Simulation summary

According to r²SCAN, Sn in Pm-3m (at 0.5 GPa) has a bulk modulus of 56 GPa. Measurements on Sn (β-Sn (white), I41/amd) at ambient pressure find a bulk modulus of 56.6 GPa (295 K).

At the GGA-PBEsol level, monoclinic sodium carbonate (+3% uniaxial strain along [001]) (remark: doubtful) shows a hole mass (harmonic mean over directions) of 2.817 m_e.

At the GGA-PBE level, ordered Hf0.5Ti0.5O2 in Pmmm (+1.5% uniaxial strain along [010]) shows a volume of 11.9 Å³/atom.

According to GGA-PBEsol, anatase-type ZrO2 in I41/amd (+2% biaxial strain in the (001) plane) has a static dielectric constant of 17.9. When unstrained ZrO2 (phase not stated) is measured, the static permittivity is 25.

According to DFT-LDA, ordered Ta0.5Nb0.5Bi in Imm2 (remark: doubtful) has a shear modulus (Hill average) of 43.20 GPa, a Young's modulus (Hill average) of 116.7 GPa, a Poisson's ratio (Hill average) of 0.351, a longitudinal speed of sound in a polycrystal of 3.815 km/s, a transverse speed of sound in a polycrystal of 1.828 km/s and an elastic Debye temperature of 217.7 K.

According to PET-OMat-S (machine-learned potential), ordered In0.5Ga0.25Al0.25Sb0.25As0.75 in Cm (-3% uniaxial strain along [100]) has an energy relative to the unstrained cell of 7.008 meV/atom and a uniaxial stress, positive in tension of -2.646 GPa.

According to HSE06@PBE, rhombohedral germanium telluride (+3% biaxial strain in the (0001) plane, other dimensions held) has a calculated band gap of 0.87 eV. When unstrained GeTe (R3m) is measured, the optical gap is 0.8 eV (crystalline, approximate absorption edge, probably Burstein-shifted above the true gap).

At the PBE+SOC level, an ultrathin sheet of SnTiTe4 shows a density of states within about 0.2 eV of the Fermi level of 0.477 states/eV per atom.

At the GGA-PBEsol level, Al2GaN3 in Cm (Cm order with 50% unlike pairs) shows an energy relative to the Cm order with 44% unlike pairs of -0.481 meV/atom.

According to GGA-PBEsol, FeCu2SSe2 in P3m1 (-1% uniaxial strain along [11-20]) has a lattice constant a of 3.766 Å, a lattice constant c of 17.24 Å, a density of 5.899 g/cm³, a mean distance to the nearest neighbour of 2.285 Å, a shortest distance from S to its first shell of neighbours of 2.210 Å and a longest distance from S to its first shell of neighbours of 2.498 Å.

At the rev-vdW-DF2 level, InAu2 in I4/mmm shows a volume of 19.5 Å³/atom.

According to MACE-MPA-0 (machine-learned potential), rock salt cadmium telluride in Fm-3m has a formation energy of -0.31 eV/atom. In experiments on CdTe (F-43m), the formation enthalpy is -0.499 eV/atom.

At the PBE+D3(BJ) level, InBAsBi in R3m shows a density of 7.765 g/cm³, a mean distance to the nearest neighbour of 2.334 Å, a lattice constant a of 3.354 Å, a lattice constant c of 26.98 Å and a mean distance from the Bi site to its first shell of neighbours of 2.456 Å.

At the GGA-PBEsol level, VTiZrN in P-6m2 (-2% biaxial strain in the (0001) plane) shows a density of states within about 0.2 eV of the Fermi level of 1.086 states/eV per atom, an energy relative to the unstrained cell of 12.85 meV/atom and a mean in-plane stress, positive in tension of -7.566 GPa.

According to HSE06@PBE, Ga3PAs2 in P3m1 (at 4 GPa) has a calculated smallest direct gap of 1.388 eV.

According to PBE+U, MnZr2Li2F14 in C2/m has a volume of 13.8 Å³/atom.

According to PBE+D3(BJ), HfSTe in P3m1 (-1% uniaxial strain along [11-20]) has a volume of 25.0 Å³/atom.

According to MACE-MPA-0 (machine-learned potential), MoHfN2 in P-6m2 (remark: doubtful: it relaxed to a cell whose proportions differ from the given one's by over 8%) has a bulk modulus of 209 GPa.

At the GGA-PBE level, Au3Pt4 in R3m (+3% uniaxial strain along [0001]) shows a density of states within about 0.2 eV of the Fermi level of 0.864 states/eV per atom.

At the vdW-DF2 level, In3P2As in I-4m2 shows a bulk modulus of 42 GPa.

At the MS2 level, Bi2Ba2O5 in P21/c shows a mean electron effective mass of 0.65 m_e.

At the GGA-PBEsol level, cadmium metaarsenate in P-31m (+1% biaxial strain in the (0001) plane) (remark: without LO-TO splitting) shows a highest zone-center phonon frequency of 715 cm-1.

At the r²SCAN level, HfTi4Al2N7 in R3m (remark: doubtful: it includes the strain energy of another functional's geometry) shows a formation energy of -1.73 eV/atom.

According to DFT-LDA, wurtzite indium phosphide in P63mc has a volume of 24.7 Å³/atom. When InP (F-43m) is measured, the volume is 25.27 Å³/atom (diffraction).